Calculations on C4H8N2O2Se (P-1) (+1% (010) biaxial strain, out-of-plane dimension fixed) with DD-r2SCANH yield a theoretical Eg^dir of 5.070 eV. Experiment gives La2MoO6 (I-42m) a band gap of 3.65 eV (powder, absorption edge from reflection spectrum). With r2SCANh, we obtain for La2MoO6 (Ccce) a theoretical Eg^dir of 3.838 eV. Calculations on C2H6Cd (P2_1/c) with SCAN0 yield a theoretical Eg^dir of 5.810 eV. With B3PW91, we obtain for Bi2O9Si3 (P6_3/m) (+1.5% (10-10) biaxial strain, out-of-plane dimension fixed) a theoretical Eg^dir of 5.449 eV. Experiment gives unstrained Ca3O7Ti2 (Cmc21) a band gap of 3.94 eV (single crystal, 300 K, optical absorption). Calculations on layered perovskite Ca3O7Ti2 (+0.75% equibiaxial strain in (001)) with r2SCAN yield a theoretical Eg^dir of 2.882 eV. With HSE06+D3(BJ), we obtain for C15H15N3O2 (P-1) (at p = 1 GPa) a theoretical Eg^dir of 2.038 eV and a hole effective mass (harmonic mean over directions) of 2.231 m_0. With HSE06, we obtain for Ba5N2SSe (Cm) (lattice parameters set to Sr5N2SeS values) a theoretical Eg^dir of 1.678 eV and a hole effective mass (harmonic mean over directions) of 1.164 m_0. With HSE06, we obtain for half-Heusler NiSbY (-0.8% equibiaxial strain in (001)) a theoretical Eg^dir of 1.524 eV. Calculations on AlAu4Ga3Te8 (P1) (lattice parameters set to Ag4AlGa3Te8 values) with HSE06 yield a theoretical Eg^dir of 1.090 eV. Calculations on O4TaTl (P2/c) with vdW-DF3-opt2 yield a theoretical Eg^dir of 2.321 eV. With r2SCAN+D3(BJ)-ATM, we obtain for C2H6N4Se2 (P21/c) (at 1.5 GPa) a theoretical Eg^dir of 1.385 eV. Calculations on C9H5N (P-1) (+1.5% (001) biaxial strain, out-of-plane dimension fixed) with HLE16 yield a theoretical Eg^dir of 3.175 eV.